Calculated properties

Ga₂Si₂O₇ [P2₁/c, No. 14] | HSE06 hybrid DFT | calculated minimum direct band gap: 5.86 eV
In10SnS14 [Pm] | r2SCAN meta-GGA | calculated minimum direct band gap: 1.44 eV
yttrium scandium oxide YSc₃O₆ [P2₁/m, No. 11] | HSE06 hybrid DFT | calculated minimum direct band gap: 4.26 eV | calculated band gap including spin-orbit coupling: 4.26 eV
BaCa₂As₂O₈ [R3̄, No. 148] | HSE06 hybrid DFT | calculated minimum direct band gap: 6.10 eV
GaTiTaO6 [P42nm] | r2SCAN meta-GGA | calculated minimum direct band gap: 2.32 eV
calcium titanium tin oxide CaTi₂SnO₆ [Amm2, No. 38] | HSE06 hybrid DFT | calculated minimum direct band gap: 2.99 eV | D_calc: 4.51 g/cm3 | E_compound − E_competing phases: 44 meV per atom
Sr2ScNbO6 [P21/c] | HSE06 hybrid DFT | calculated minimum direct band gap: 4.61 eV
CaYO(BO3) [Pnma] | HSE06 hybrid DFT | calculated minimum direct band gap: 6.07 eV
BiCaSe₂F [P4/nmm, No. 129] | HSE06+D3 | calculated minimum direct band gap: 0.88 eV | calculated band gap including spin-orbit coupling: 0.31 eV | D_calc: 6.24 g/cm3 | E_compound − E_competing phases: 53 meV per atom
Mg2GeS4 [Pnma] | HSE06 hybrid DFT | calculated minimum direct band gap: 3.59 eV | calculated band gap including spin-orbit coupling: 3.47 eV
chalcopyrite zinc tin antimonide | HSEsol | calculated minimum direct band gap: 0.59 eV | D_calc: 5.80 g/cm3 | E_compound − E_competing phases: -36 meV per atom [measured: band gap 0.4 eV (chalcopyrite, 298 K), density 5.752 g/cm³ (chalcopyrite, X-ray)]
fresnoite (TiBa₂Si₂O₈) | HSE06 hybrid DFT | calculated minimum direct band gap: 6.00 eV | calculated band gap including spin-orbit coupling: 5.91 eV | D_calc: 4.39 g/cm3 | E_compound − E_competing phases: -12 meV per atom [measured: density 4.45 g/cm³ (fresnoite, single crystal, calculated from X-ray cell, X-ray density)]
ZnSiO3 [Cmme] | HSE06 hybrid DFT | calculated minimum direct band gap: 5.82 eV | D_calc: 3.35 g/cm3 | E_compound − E_competing phases: 32 meV per atom [measured: ZnSiO3 (ilmenite, R-3): density 5.253 g/cm³ (X-ray density, powder X-ray diffraction)]
SnBe₂SiP₄ [I4̄, No. 82] | HSE06 hybrid DFT | calculated minimum direct band gap: 1.92 eV
sodium calcium bismuth oxide Na₃Ca₂BiO₆ [Fddd, No. 70] | HSE06 hybrid DFT | calculated minimum direct band gap: 3.34 eV | calculated band gap including spin-orbit coupling: 3.36 eV
calcium bismuth oxide CaBi₄O₈ [P1̄, No. 2] | r2SCAN meta-GGA | calculated minimum direct band gap: 1.37 eV
cadmium hafnate [Pnma, No. 62] | r2SCAN meta-GGA | calculated minimum direct band gap: 3.10 eV
V₂Te₂O₉ [Fdd2, No. 43] | HSE06 hybrid DFT | calculated minimum direct band gap: 3.59 eV | calculated band gap including spin-orbit coupling: 3.59 eV [measured: band gap 2.0 eV (single crystal, absorption edge)]
ordered inverse spinel dizinc stannate [P4₁22, No. 91] | HSE06 hybrid DFT | calculated minimum direct band gap: 3.28 eV | D_calc: 6.40 g/cm3 | E_compound − E_competing phases: 8 meV per atom [measured: Zn2SnO4 (spinel, Fd-3m): density 6.393 g/cm³ (X-ray density)]
gadolinium tungstate [Pbcn, No. 60] | HSE06 hybrid DFT | calculated minimum direct band gap: 6.24 eV | calculated band gap including spin-orbit coupling: 6.15 eV
NaY(SO4)2 [I-4] | HSE06 hybrid DFT | calculated minimum direct band gap: 7.13 eV
CdGeSbP [Cc, No. 9] | HSE06 hybrid DFT | calculated minimum direct band gap: 0.79 eV
potassium silver selenide KAgSe [P4/nmm, No. 129] | HSE06 hybrid DFT | calculated minimum direct band gap: 1.43 eV | calculated band gap including spin-orbit coupling: 1.34 eV
Hg₂TeCl₃ [P2₁/c, No. 14] | HSE06 hybrid DFT | calculated minimum direct band gap: 3.15 eV
lanthanum yttriate [Ibca, No. 73] | HSE06 hybrid DFT | calculated minimum direct band gap: 4.99 eV | calculated band gap including spin-orbit coupling: 4.80 eV
strontium beryllium nitride SrBe₂N₂ [I4/mcm, No. 140] | HSE06 hybrid DFT | calculated minimum direct band gap: 3.19 eV
barium chromium oxide BaCr₂O₄ [Pmmn, No. 59] | HSE06 hybrid DFT | calculated minimum direct band gap: 4.10 eV | calculated band gap including spin-orbit coupling: 3.75 eV
LaNaP₂S₆ [P3̄1c, No. 163] | HSE06 hybrid DFT | calculated minimum direct band gap: 3.62 eV
Sb₂SiTe₄ [R3̄m, No. 166] | HSE06 hybrid DFT | calculated minimum direct band gap: 0.45 eV | calculated band gap including spin-orbit coupling: 0.10 eV
indium niobium oxide InNbO₃ [R3̄, No. 148] | HSE06 hybrid DFT | calculated minimum direct band gap: 2.04 eV | calculated band gap including spin-orbit coupling: 1.52 eV
lutetium mercury oxide Lu₂HgO₄ [Fd3̄m, No. 227] | HSE06 hybrid DFT | calculated minimum direct band gap: 2.50 eV | calculated band gap including spin-orbit coupling: 2.43 eV
lithium bismuth oxide LiBiO₂ [Ibam, No. 72] | HSE06 hybrid DFT | calculated minimum direct band gap: 3.17 eV | calculated band gap including spin-orbit coupling: 2.98 eV